Computed values

When the (11-20) surface of Cd5S3SeTe (space group R3m) (6.4 Å film) is calculated with r²SCAN, the calculated smallest direct gap is 1.954 eV.
We ran HSE on the (110) surface plane of zinc-blende AlAs (space group No. 216) (16.2-Å-thick slab) and found that its calculated smallest direct gap is 2.314 eV. Experimentally, bulk AlAs (F-43m) has a smallest direct gap of 3.02 eV (at room temperature).
We ran HSE06@PBE on the (11$\bar{2}$0) surface plane of Al$_3$P$_2$As (space group No. 156) (7.8-Å-thick slab) and found that its calculated smallest direct gap is 2.165 eV.
When the (100) surface plane of ordered AlP$_{0.8}$As$_{0.2}$ (space group No. 82) (13.2-Å-thick slab) is calculated with revPBE, the calculated smallest direct gap is 1.003 eV.
When the (100) surface plane of ScTaO$_4$ (space group No. 119) (3.9-Å-thick slab) is calculated with GGA-PBE, the calculated smallest direct gap is 4.499 eV.
We ran HSE06@PBE on the (010) surface plane of Sn$_2$Ge$_4$Se$_3$Te$_3$ (space group No. 8) (12.5-Å-thick slab) and found that its calculated smallest direct gap is 0.933 eV.
When the (11-20) surface of wurtzite AlN (space group P63mc) (7.8 Å film) is calculated with HSE06@PBE, the calculated smallest direct gap is 4.013 eV. Experiment gives bulk AlN (P63mc) a band gap of 6.28 eV.
When the (001) surface plane of MgGeO$_3$ (space group No. 12) (6.2-Å-thick slab) is calculated with LDA, the calculated smallest direct gap is 2.813 eV. As measured, bulk MgGeO3 (Pbca) has an optical gap of 5.68 eV (polycrystal, 295 K, diffuse reflectance).
When the (010) surface of Ga2AlAs2Sb (space group Cm) (8.4 Å film) is calculated with GGA-PBE, the calculated smallest direct gap is 1.121 eV.
We ran HSE06@PBE on a 2D slab of ordered SnS$_{1.5}$Se$_{0.5}$ (space group No. 8) (1 ML) and found that its calculated smallest direct gap is 1.949 eV.
When CdAs (space group No. 61) is calculated with r²SCAN, the calculated smallest direct gap is 0.821 eV.
When the (11-20) surface of InGaPAs (space group R3m) (6.1 Å film) is calculated with GGA-PBEsol, the calculated smallest direct gap is 0.550 eV.
When the (010) surface plane of YF$_3$ (space group No. 62) (10.4-Å-thick slab) is calculated with PBE0@PBE, the calculated smallest direct gap is 10.24 eV.
When Ga2Al2P3Cl3 (space group C2) is calculated with HSE06@PBE, the calculated smallest direct gap is 1.979 eV.
We ran HSE06@PBE on InAl$_2$N$_3$ (space group No. 156) and found that its calculated smallest direct gap is 2.186 eV.
We ran HSE06@PBE on the (010) surface plane of SiO$_2$ (space group No. 9) (4.4-Å-thick slab) and found that its calculated smallest direct gap is 7.249 eV. Experimentally, bulk SiO2 (P42/mnm) has an optical gap of 8.75 eV (single crystal, 290 K, optical absorption threshold).
We ran PBE0@PBE on a sheet of BiSbSeTe2 (space group R3m) (1 layer) and found that its calculated smallest direct gap is 1.986 eV.
When ordered Mg$_{0.6}$Zn$_{0.4}$O (space group No. 12) is calculated with GGA-PBEsol, the calculated smallest direct gap is 2.825 eV.
When Li$_4$SiGeO$_6$ (space group No. 8) is calculated with GGA-PBEsol, the calculated smallest direct gap is 4.464 eV.
When the (010) surface plane of ordered GeS$_{0.2}$Te$_{0.8}$ (space group No. 8) (8.2-Å-thick slab) is calculated with HSE06@PBE (remark: doubtful), the calculated smallest direct gap is 1.121 eV.
We ran HSE06@PBE on the (10-11) surface of GaAlO3 (space group R-3) (8.1 Å film) and found that its calculated smallest direct gap is 4.631 eV. Measurements on GaAlO3 (alloy, R-3c) find a band gap of 6.45 eV (film, XPS energy-loss onset).
We ran HSEsol on the (010) surface plane of AlNbO$_4$ (space group No. 30) (6.9-Å-thick slab) and found that its calculated smallest direct gap is 4.262 eV.
We ran vdW-DF on the (11-20) surface of ilmenite-type ZnGeO3 (space group R-3) (5.0 Å film) and found that its calculated smallest direct gap is 2.228 eV.
We ran HSE on the (11$\bar{2}$0) surface plane of MgCdZn$_2$O$_4$ (space group No. 156) (8.4-Å-thick slab) and found that its calculated smallest direct gap is 2.722 eV.
We ran HSE06@PBE on the (11$\bar{2}$0) surface plane of ordered ZnS$_{0.5}$Se$_{0.5}$ (space group No. 160) (3.9-Å-thick slab) and found that its calculated smallest direct gap is 3.648 eV.
When the (010) surface of TiO2 (space group Pnma) (9.4 Å film) is calculated with HSE, the calculated smallest direct gap is 4.548 eV. In the lab, bulk TiO2 (anatase, I41/amd) shows a smallest direct gap of 3.98 eV (experiment quoted from earlier work).
We ran GGA-PBE on the (0001) surface of Rh2O3 (space group R-3c) (9.4 Å film) and found that its calculated smallest direct gap is 0.445 eV. In the lab, bulk Rh2O3 (III, Pbca) shows a band gap of 1.2 eV.
We ran HSE06@PBE on the (010) surface plane of orthorhombic ZnSiN$_2$ (space group No. 33) (6.3-Å-thick slab) and found that its calculated smallest direct gap is 4.010 eV.
When a 2D slab of SnO (space group No. 31) (thickness of 2 layers) is calculated with rev-vdW-DF2, the calculated smallest direct gap is 2.474 eV. When bulk SnO (P4/nmm) is measured, the smallest direct gap is 2.5 eV.
When the (010) surface of InGaAlP3 (space group Cm) (4.0 Å film) is calculated with GGA-PBE, the calculated smallest direct gap is 2.082 eV.
We ran r²SCAN+D3(BJ) on the (0001) surface plane of β-Ge$_3$N$_4$ (space group No. 176) (7.8-Å-thick slab) and found that its calculated smallest direct gap is 1.031 eV.
We ran HSE06@PBE on the (010) surface of Cd2SnO4 (space group Pbam) (5.0 Å film) and found that its calculated smallest direct gap is 2.235 eV.